GdSbTe3 (R3m, No. 160), temperature: 300 by Boltzmann equation in PET-OMat, on a structure that the potential relaxed and DFT didn't (remark: without scattering by spins) → mean lattice thermal conductivity at 300 K by the Boltzmann equation in a learned potential 1.91 W/(m K), lattice thermal conductivity in its best direction at 300 K by the Boltzmann equation in a learned potential 2.60 W/(m K), lattice thermal conductivity in its worst direction at 300 K by the Boltzmann equation in a learned potential 0.53 W/(m K), ratio of the best direction's lattice thermal conductivity to the worst's at 300 K by the Boltzmann equation in a learned potential 4.93, mean lattice thermal conductivity with one isotope of each element at 300 K by the Boltzmann equation in a learned potential 1.93 W/(m K), lattice thermal conductivity along a at 300 K by the Boltzmann equation in a learned potential 2.60 W/(m K)
orthorhombic Ca2Si by r2SCAN, quasi-harmonic to first order → mean linear thermal expansion at 300 K by r2SCAN 14.5 10⁻⁶/K, mean linear thermal expansion from 300 to 1000 K by r2SCAN 15.2 10⁻⁶/K, mean Grüneisen parameter at 300 K by r2SCAN 1.17, thermal pressure coefficient at 300 K by r2SCAN 1.64 MPa/K
ZnAlPS (R3m, No. 160) by PBEsol → shear modulus 40 GPa, Young's modulus 104 GPa
Ga3SiCN3 (Pm, No. 6) by r2SCAN+rVV10 → bulk modulus 208 GPa
FeB4 (Pnnm, No. 58) by Meep, on r2SCAN → wire-grid extinction ratio at 365 nm 29.2 dB, wire-grid transmittance at 365 nm 65 %
Bi3InS6 (R3m, No. 160) by HSE06+D3 → computed band gap 1.27 eV
Mo2O3 (C2/m, No. 12) by HSE06 → computed band gap 0.00 eV
SrCu2O2 (I41/amd, No. 141) by HSE06 → computed least direct gap 3.12 eV, computed band gap with spin-orbit coupling 3.08 eV [experiment: optical gap 3.34 eV (at an unstated temperature, by spectroscopic ellipsometry, on a polycrystal), band gap 3.34 eV (polycrystal, spectroscopic ellipsometry)]